DFT-PBE predicts that Ba₃Mn₄Bi₈ (P-1) has a lattice constant a of 7.048 Å, a lattice constant b of 7.066 Å and a lattice constant c of 10.17 Å. DFT (LDA) gives TaVS₅ (Pm) a lattice constant a of 4.545 Å, a lattice constant b of 4.112 Å, a lattice constant c of 7.286 Å, a density of 4.785 g/cm³, a mean distance to the nearest neighbour of 2.271 Å and a β of the conventional cell of 91.86 °. PBE+D3(BJ) gives CuGaO₂ (P4mm) a lattice constant a of 3.930 Å, a lattice constant c of 3.178 Å, a density of 5.591 g/cm³ and a mean distance to the nearest neighbour of 1.995 Å. Experimentally, CuGaO2 (R-3m) has a density of 6.034 g/cm³ (X-ray). PBE+U predicts that SrDyMn2O5 (P4/nmm) has a lattice constant a of 5.556 Å and a lattice constant c of 7.684 Å. DFT-PBE gives KLaTi₂O₆ (Amm2) a lattice constant a of 7.848 Å, a lattice constant b of 5.578 Å, a lattice constant c of 5.598 Å, a density of 5.011 g/cm³ and a mean distance to the nearest neighbour of 2.061 Å. DFT (LDA) gives AgCu₅Sn₂ (Pm) (+0.5% biaxial strain in the (001) plane) a lattice constant a of 4.853 Å, a lattice constant b of 4.303 Å, a lattice constant c of 5.444 Å, a density of 9.687 g/cm³, a mean distance to the nearest neighbour of 2.597 Å and a shortest distance from Sn to its first shell of neighbours of 2.655 Å. DFT-r2SCAN gives Mg₆CdZnO₈ (P2/m) a lattice constant a of 5.240 Å, a lattice constant b of 3.018 Å, a lattice constant c of 10.09 Å, a density of 4.770 g/cm³, a mean distance to the nearest neighbour of 2.107 Å and a β of the conventional cell of 99.83 °. DFT-PBE predicts that ZnSiO3 (Ibam) (-0.75% biaxial strain in the (001) plane) has a lattice constant a of 9.399 Å, a lattice constant b of 10.93 Å, a lattice constant c of 5.565 Å, a density of 3.287 g/cm³, a mean distance to the nearest neighbour of 1.699 Å and a shortest distance from O to its first shell of neighbours of 1.632 Å. Experimentally, unstrained ZnSiO3 (ilmenite, R-3) has a density of 5.253 g/cm³ (X-ray density, powder X-ray diffraction). DFT-PBE predicts that CdZn₂O₃ (I-4m2) has a lattice constant a of 3.372 Å, a lattice constant c of 14.56 Å, a density of 5.839 g/cm³ and a mean distance to the nearest neighbour of 2.047 Å. DFT-r2SCAN predicts that jadeite (NaAlSi₂O₆) has a lattice constant a of 9.428 Å, a lattice constant b of 8.557 Å, a lattice constant c of 5.230 Å, a density of 3.340 g/cm³, a mean distance to the nearest neighbour of 1.713 Å and a β of the conventional cell of 107.7 °. In experiments on NaAlSi2O6 (C2/c), a = 9.428, b = 8.565, c = 5.226 Å (single crystal, single-crystal X-ray diffraction, on the paper's own axes) and the density is 3.347 g/cm³ (jadeite, 298 K, X-ray). DFT-PBE gives Ba₃ZrSn₂O₉ (P4/mmm) (+1.2% biaxial strain in the (001) plane) a lattice constant a of 4.254 Å, a lattice constant c of 12.45 Å, a density of 6.518 g/cm³, a mean distance to the nearest neighbour of 2.270 Å, a shortest distance from Ba to its first shell of neighbours of 2.951 Å and a longest distance from Ba to its first shell of neighbours of 3.008 Å. DFT-PBEsol gives In₂GaSb₃ (Imm2) (+1.2% uniaxial strain along [100]) a lattice constant a of 4.575 Å, a lattice constant b of 13.53 Å, a lattice constant c of 6.331 Å, a density of 5.630 g/cm³, a mean distance to the nearest neighbour of 2.713 Å and a shortest distance from Ga to its first shell of neighbours of 2.649 Å.